First-principles data

We ran DFT (r2SCAN) on RbCdInBr6 [P312] and found that its C44 is 6.23 GPa, its Poisson's ratio (Hill) is 0.324, its polycrystalline longitudinal sound velocity is 2.357 km/s, its transverse acoustic velocity v_T in polycrystalline form is 1.203 km/s and its θ_D^el is 120.6 K.

When CoNiCu4 [P3m1] is calculated with EAM (force field), the C44 is 48.81 GPa, the Poisson's ratio (Hill) is 0.316, the polycrystalline longitudinal sound velocity is 4.946 km/s, the transverse acoustic velocity v_T in polycrystalline form is 2.564 km/s and the θ_D^el is 377.9 K.

When ferroelectric LiTaO3 [R3c] is calculated with SevenNet-l3i5+D3(BJ) (machine-learned potential), the C44 is 70.38 GPa, the Poisson's ratio (Hill) is 0.262, the polycrystalline longitudinal sound velocity is 5.523 km/s, the transverse acoustic velocity v_T in polycrystalline form is 3.139 km/s and the θ_D^el is 472.5 K. Experiment gives it a C44 of 96 GPa (single crystal, 298 K, constant field), a Poisson's ratio of 0.207 (trigonal, 298 K, Hill average of single-crystal elastic constants), a longitudinal speed of sound of 6.19 km/s, a transverse speed of sound of 3.514 km/s (trigonal, 298 K, Hill average of measured adiabatic single-crystal elastic constants) and a Debye temperature of 452 K (diffraction, tantalum-rich crystal, X-ray Debye-Waller factor).

When ScPdSi [P-6m2] is calculated with PET-MAD-S 1.6 (machine-learned potential), the C44 is 62.72 GPa, the Poisson's ratio (Hill) is 0.285, the polycrystalline longitudinal sound velocity is 5.686 km/s, the transverse acoustic velocity v_T in polycrystalline form is 3.117 km/s and the θ_D^el is 405.8 K. Experimentally, ScPdSi (orthorhombic TiNiSi type, Pnma) has a Debye temperature of 354 K (calorimetric, heat capacity).

We ran PET-OMat-S (machine-learned potential) on BaNi3 [P63/mmc] and found that its C44 is 10.44 GPa and its Poisson's ratio (Hill) is 0.314.

When IrNiSi [P4/nmm] is calculated with PET-OMat-S (machine-learned potential), the C44 is 86.69 GPa, the Poisson's ratio (Hill) is 0.348, the polycrystalline longitudinal sound velocity is 5.093 km/s, the transverse acoustic velocity v_T in polycrystalline form is 2.456 km/s and the θ_D^el is 353.3 K.

When Mo2SSe2Te [P-6m2] is calculated with MACE-MPA-0+D3(BJ) (machine-learned potential), the C44 is 10.22 GPa and the Poisson's ratio (Hill) is 0.270.

When CsNaHgF6 [P312] is calculated with SevenNet-l3i5 (machine-learned potential) (remark: doubtful: the cell is unstable against strain in DFT), the C44 is 7.03 GPa, the Poisson's ratio (Hill) is 0.319, the polycrystalline longitudinal sound velocity is 2.374 km/s, the transverse acoustic velocity v_T in polycrystalline form is 1.224 km/s and the θ_D^el is 146.2 K.

When MnSn4Se5 [I4] is calculated with MACE-MPA-0 (machine-learned potential), the C44 is 6.91 GPa, the maximum zone-centre phonon frequency ω_max of the modelled cell is 141.0 cm-1, the Poisson's ratio (Hill) is 0.336, the polycrystalline longitudinal sound velocity is 3.265 km/s, the transverse acoustic velocity v_T in polycrystalline form is 1.623 km/s and the θ_D^el is 182.3 K.

We ran PET-OMat-S (machine-learned potential) on MnPt2Sn4 [R-3m] and found that its C44 is 36.84 GPa, its Poisson's ratio (Hill) is 0.339, its polycrystalline longitudinal sound velocity is 3.423 km/s, its transverse acoustic velocity v_T in polycrystalline form is 1.688 km/s and its θ_D^el is 201.5 K.

When Mg4Pt2PdAg [R-3m] is calculated with PET-OMat-S (machine-learned potential), the C44 is 23.13 GPa, the Poisson's ratio (Hill) is 0.385, the polycrystalline longitudinal sound velocity is 3.816 km/s, the transverse acoustic velocity v_T in polycrystalline form is 1.649 km/s and the θ_D^el is 217.7 K.

When Zr6CuGe2 [P-62m] is calculated with PET-OMat-S (machine-learned potential), the C44 is 65.25 GPa, the maximum zone-centre phonon frequency ω_max of the modelled cell is 228.9 cm-1, the Poisson's ratio (Hill) is 0.289, the polycrystalline longitudinal sound velocity is 5.120 km/s, the transverse acoustic velocity v_T in polycrystalline form is 2.787 km/s and the θ_D^el is 340.9 K.

When ordered HgSe0.2Te0.8 [I-4] is calculated with PET-MAD-S 1.6 (machine-learned potential), the C44 is 18.93 GPa, the maximum zone-centre phonon frequency ω_max of the modelled cell is 153.7 cm-1, the Poisson's ratio (Hill) is 0.366, the polycrystalline longitudinal sound velocity is 2.675 km/s, the transverse acoustic velocity v_T in polycrystalline form is 1.229 km/s and the θ_D^el is 126.8 K.

When Hf3S5Te [P31m] is calculated with PET-OMat-S+D3(BJ) (machine-learned potential), the C44 is 12.61 GPa and the Poisson's ratio (Hill) is 0.200.

When Nb2CrRu3 [R-3m] is calculated with PET-OMat-S (machine-learned potential), the C44 is 42.09 GPa, the maximum zone-centre phonon frequency ω_max of the modelled cell is 287.8 cm-1, the Poisson's ratio (Hill) is 0.378, the polycrystalline longitudinal sound velocity is 5.641 km/s, the transverse acoustic velocity v_T in polycrystalline form is 2.500 km/s and the θ_D^el is 339.1 K.

We ran MACE-MPA-0 (machine-learned potential) on Ti3AuAl2 [P4/mmm] and found that its C44 is 100.5 GPa, its Poisson's ratio (Hill) is 0.297, its polycrystalline longitudinal sound velocity is 5.723 km/s, its transverse acoustic velocity v_T in polycrystalline form is 3.076 km/s and its θ_D^el is 401.8 K.

When Sr4AuGa [P4/mmm] is calculated with PET-OMat-S (machine-learned potential), the C44 is 10.52 GPa, the Poisson's ratio (Hill) is 0.261, the polycrystalline longitudinal sound velocity is 2.757 km/s, the transverse acoustic velocity v_T in polycrystalline form is 1.567 km/s and the θ_D^el is 155.3 K.

When LaCoGeN [P4/nmm] is calculated with MACE-MPA-0 (machine-learned potential), the C44 is 62.48 GPa, the Poisson's ratio (Hill) is 0.305, the polycrystalline longitudinal sound velocity is 4.996 km/s, the transverse acoustic velocity v_T in polycrystalline form is 2.644 km/s and the θ_D^el is 349.6 K.

We ran MACE-MPA-0 (machine-learned potential) on Co4Pt5Zn [P4/mmm] and found that its C44 is 117.1 GPa and its Poisson's ratio (Hill) is 0.312.

We ran EAM (force field) on WPt2Cu [P4/mmm] and found that its C44 is 71.98 GPa, its Poisson's ratio (Hill) is 0.383, its polycrystalline longitudinal sound velocity is 3.741 km/s, its transverse acoustic velocity v_T in polycrystalline form is 1.632 km/s and its θ_D^el is 223.9 K.

When BeCdSn2As4 [I-4] is calculated with PET-OMat-S+D3(BJ) (machine-learned potential), the C44 is 37.21 GPa, the Poisson's ratio (Hill) is 0.296, the polycrystalline longitudinal sound velocity is 4.195 km/s, the transverse acoustic velocity v_T in polycrystalline form is 2.256 km/s and the θ_D^el is 256.8 K.

When CdHg4Se2Te3 [R3m] is calculated with MACE-MPA-0 (machine-learned potential), the C44 is 11.44 GPa, the Poisson's ratio (Hill) is 0.338, the polycrystalline longitudinal sound velocity is 2.807 km/s, the transverse acoustic velocity v_T in polycrystalline form is 1.389 km/s and the θ_D^el is 142.5 K.

We ran PET-OMat-S (machine-learned potential) on PdNi2 [P-3m1] and found that its C44 is 61.59 GPa, its Poisson's ratio (Hill) is 0.330, its polycrystalline longitudinal sound velocity is 5.332 km/s, its transverse acoustic velocity v_T in polycrystalline form is 2.684 km/s and its θ_D^el is 386.4 K.

We ran SevenNet-0 (machine-learned potential) on V8Al4CN3 [P-3m1] and found that its C44 is 30.69 GPa and its Poisson's ratio (Hill) is 0.398.